## Cu₂ZnGeS₂Se₂ [Fmm2]
SevenNet-l3i5 (machine-learned potential) results
ΔE$_{f}$: -0.40 eV per atom

## C$_{4}$H$_{6}$N$_{4}$O$_{3}$Se$_{2}$ [P$\bar{1}$, triclinic], under 3 GPa pressure
r2SCAN+D3(BJ) results
electron effective mass: 2.02 m0

## FeCoSi [P6$_{3}$/mmc, hexagonal]
WC results
near-Fermi-level density of states (DOS, window half-width ≈ 0.2 eV): 1.057 states/eV per atom
spin polarization near E$_{F}$: -37.34 %
highest spin moment of any atom: 1.727 Bohr magnetons

## Zr$_{3}$IrCoNiAl$_{3}$ [P$\bar{6}$2c, hexagonal]
mBEEF results
ΔE$_{f}$: -0.79 eV per atom

## CaAg6Si2 [P4/mmm]
HSE06 results
ΔE$_{f}$: -0.13 eV per atom

## CoAu$_{3}$Ta$_{4}$ [P$\bar{3}$m1, trigonal]
OFR2 results
near-Fermi-level density of states (DOS, window half-width ≈ 0.2 eV): 0.700 states/eV per atom

## Sc$_{3}$Pd$_{4}$Zn$_{2}$ [C2/m, monoclinic]
HSE06 results
average volume per atom: 17.0 Å³/atom

## C$_{2}$H$_{2}$N$_{2}$O [Pnma, orthorhombic], under 2 GPa pressure
MACE-MPA-0+D3(BJ) (machine-learned potential) results
average volume per atom: 10.5 Å³/atom

## CSe [Pnma], at 0.5 GPa
HLE17 results
strong-absorption onset (α = 10 μm⁻¹): 3.426 eV
reflectance R at λ = 589 nm: 11.92 %
refractive index at 589 nm: 2.054
589 nm extinction coefficient: 0.000
refractive index at 193 nm: 0.451
193 nm extinction coefficient: 0.295

## Cs$_{2}$MnF$_{5}$ [P4/mmm, tetragonal], biaxially strained by +0.5% in the (001) plane
HSE06 results
remark: not the ground state
highest spin moment of any atom: 3.769 Bohr magnetons

## C10H8Cl2F2N2Pt [P-1], at 1 GPa
r2SCAN+D3(BJ) results
lattice parameter along the a axis: 6.542 angstrom
unit-cell parameter b: 6.935 angstrom
lattice parameter c: 7.363 angstrom
calculated density: 2.825 g/cc
average nearest-neighbor distance: 1.277 angstrom
shortest bond length from Pt to its first coordination sphere: 2.006 angstrom
experimental value: C10H8Cl2F2N2Pt (P-1): a = 6.956, b = 7.019, c = 7.63 Å (150 K, diffraction structure determination, on the paper's own axes)

## UPd2Si2 [I4/mmm], +1.2% biaxial strain in the (001) plane
LDA (VWN) results
near-Fermi-level density of states (DOS, window half-width ≈ 0.4 eV): 1.585 states/eV per atom
highest spin moment of any atom: 1.829 Bohr magnetons
experimental value: UPd2Si2 (I4/mmm): ordered moment 2.2 μB (for U, give or take 0.1, at 5 K, by neutron diffraction, on a single crystal)

## Cs2Hg2Br2I3Cl [Pm], +0.8% uniaxial strain along [001]
r2SCAN results
remark: doubtful
m$_{h}$* (harmonic average over directions): 1.997 m0

## Sn$_{3}$CdS$_{4}$ [Pm$\bar{3}$m, cubic], biaxially strained by -1.6% in the (001) plane
r2SCAN results
near-Fermi-level density of states (DOS, window half-width ≈ 0.2 eV): 0.130 states/eV per atom
E$_{strain}$: 6.494 meV atom⁻¹
average in-plane stress (σ$_{xx}$ + σ$_{yy}$)/2 (tensile > 0): -2.716 GPa

## Zn2Hg2SSe3 [P3m1], +0.8% biaxial strain in the (0001) plane
r2SCAN results
E$_{strain}$: 0.947 meV atom⁻¹
average in-plane stress (σ$_{xx}$ + σ$_{yy}$)/2 (tensile > 0): 0.759 GPa

## Zr$_{2}$MnZn [P4/mmm, tetragonal], under 7.5 GPa pressure
N12-SX results
calculated energy gap: 0.00 eV

## Pd$_{7}$Au$_{2}$ [P$\bar{3}$1m, trigonal]
HSE06 results
calculated energy gap: 0.00 eV

## AgBC$_{4}$P$_{4}$ [P$\bar{4}$3m, cubic]
r2SCAN+D4 results
electron effective mass: 1.80 m0

## NbTiPt$_{6}$ [P4/mmm, tetragonal]
MACE-MPA-0 (machine-learned potential) results
remark: without LO-TO splitting
highest-frequency Γ mode without LO–TO splitting: 231 cm⁻¹

## Ti$_{4}$S$_{3}$SeTe$_{4}$ [P3m1, trigonal]
rev-vdW-DF2 results
average volume per atom: 22.9 Å³/atom

## Cs2ReF6 [P-3m1]
OFR2 results
magnetization M: 0.33 μ_B/atom

## Sr$_{3}$SnHf$_{2}$O$_{9}$ [P4/mmm, tetragonal], under 1.5 GPa pressure
PBEsol results
electron effective mass: 0.42 m0

## Cs$_{3}$RbO$_{2}$ [P$\bar{4}$m2, tetragonal]
HSE06 results
remark: doubtful
m$_{h}$* (harmonic average over directions): 2.486 m0

## Cd$_{3}$SnSi$_{2}$O$_{8}$ [C2/m, monoclinic]
HSE06 results
strong-absorption onset (α = 10 μm⁻¹): 3.019 eV
reflectance R at λ = 589 nm: 10.92 %
refractive index at 589 nm: 1.987
589 nm extinction coefficient: 0.000
refractive index at 193 nm: 1.894
193 nm extinction coefficient: 0.546

## Mn$_{5}$PdCo$_{6}$ [Cmmm, orthorhombic]
MACE-MPA-0 (machine-learned potential) results
arithmetic mean of the Voigt and Reuss shear moduli: 74.36 GPa
Hill-averaged Young's modulus: 194.1 GPa
Voigt-Reuss-Hill Poisson ratio ν$_{VRH}$: 0.305
v$_{L}$ (polycrystal): 5.625 km s⁻¹
polycrystalline transverse sound velocity: 2.978 km s⁻¹
Debye temperature from elastic constants: 431.4 K

## TlPtAsO$_{6}$ [P312, trigonal]
HSE06 results
remark: doubtful: it includes the strain energy of another functional's geometry
ΔE$_{f}$: -0.89 eV per atom

## C$_{22}$H$_{14}$N$_{2}$ [P2$_{1}$/c, monoclinic], under 2 GPa pressure
HSE06+D3(BJ) results
calculated smallest direct gap: 2.726 eV

## CoPdNi$_{6}$ [P$\bar{6}$m2, hexagonal]
EAM (force field) results
remark: without LO-TO splitting
highest-frequency Γ mode without LO–TO splitting: 294 cm⁻¹

## famatinite-type In$_{3}$GaAs$_{4}$, ε_[001] = +3%, uniaxial
PBEsol results
E$_{strain}$: 4.060 meV atom⁻¹
uniaxial normal stress (compression negative): 1.693 GPa

## MgCoAu$_{2}$B [P4/mmm, tetragonal]
PBEsol results
remark: without LO-TO splitting
highest-frequency Γ mode without LO–TO splitting: 635 cm⁻¹

## NiCuAl [Imma, orthorhombic]
MACE-MPA-0 (machine-learned potential) results
average volume per atom: 12.7 Å³/atom

## BaSrMnO$_{4}$ [I4mm, tetragonal]
PBEsol+SOC results
highest spin moment of any atom: 2.557 Bohr magnetons
largest orbital moment magnitude on any atom: 0.024 Bohr magnetons